{"formula": "wurtzite H4NF", "experiment": "refractive index = 1.315 (solid, at 589 nm)", "xc": "r²SCAN", "frequency of the lowest Γ-point optical mode (negative values denote imaginary frequencies) [cm-1]": 55.40, "relative permittivity εr (electronic contribution, averaged over directions)": 1.741, "n_avg (long-wavelength limit, mean over directions)": 1.319, "optical birefringence (extraordinary minus ordinary)": 0.001}
{"formula": "coesite (SiO2)", "sg": "C2/c", "case": "+2.25% biaxial strain in (001), no Poisson relaxation", "xc": "r²SCAN", "average nearest-neighbor distance [Å]": 1.623, "shortest Si nearest-neighbour distance [Å]": 1.619, "distance from silicon to the furthest atom in its first coordination sphere [Å]": 1.632}
{"formula": "Hf1 Nb1 O4", "sg": "Cmmm", "xc": "r²SCAN", "enthalpy of formation [eV per atom]": -3.19}
{"formula": "Fe3Co3Si2", "sg": "R3m", "xc": "LDA", "average DOS within approximately ±0.2 eV of the Fermi level [states/eV per atom]": 0.804, "spin polarization near EF [%]": -35.99, "largest local magnetic moment (spin contribution) [μ_B]": 2.484}
{"formula": "CaZn2P2", "sg": "P-3m1", "case": "+2% biaxial strain in the (0001) plane, other dimensions held", "xc": "PET-MAD-S 1.6 (machine-learned potential)", "strain-induced change in total energy [meV/atom]": 8.144, "average in-plane stress (σxx + σyy)/2 (tensile > 0) [GPa]": 3.281}
{"formula": "Y2ScGaN4", "sg": "P2/m", "case": "on the lattice of Y2ScInN4", "xc": "HSE03", "theoretical VBM–CBM gap [eV]": 1.41}
{"formula": "O6 Pb2 Sn1 Zr1", "sg": "P4/mmm", "xc": "PBE", "enthalpy of formation [eV per atom]": -1.93}
{"formula": "D022 TiAl3", "xc": "revPBE", "average DOS within approximately ±0.2 eV of the Fermi level [states/eV per atom]": 0.435, "Fermi-surface average of vF [10⁵ m/s]": 4.625}
{"formula": "Cd1 Mn3 O12 V4", "sg": "C2/m", "xc": "PBE+U", "unit cell dimension a [Å]": 10.59, "lattice constant b [Å]": 7.598, "unit-cell edge length c [Å]": 7.420, "conventional unit-cell parameter β [°]": 134.1}
{"formula": "C49 TiSi2", "sg": "Cmcm", "case": "[010] axis strained uniaxially by +1%", "experiment": "unstrained TiSi2 (Fddd): volume = 14.14 Å³/atom (diffraction)", "xc": "MACE-MPA-0 (machine-learned potential)", "volume [Å³/atom]": 14.4}
{"formula": "La1 O8 Sc1 Ta2", "sg": "Cm", "case": "[100] axis strained uniaxially by -2%", "xc": "PBEsol", "unit cell dimension a [Å]": 14.66, "lattice constant b [Å]": 3.900, "unit-cell edge length c [Å]": 5.518, "density [g cm⁻³]": 7.107, "average nearest-neighbor distance [Å]": 1.978, "shortest Ta nearest-neighbour distance [Å]": 1.837}
{"formula": "Pb6 S5 Se1", "sg": "P-3m1", "xc": "LDA", "bulk modulus B0 [GPa]": 64}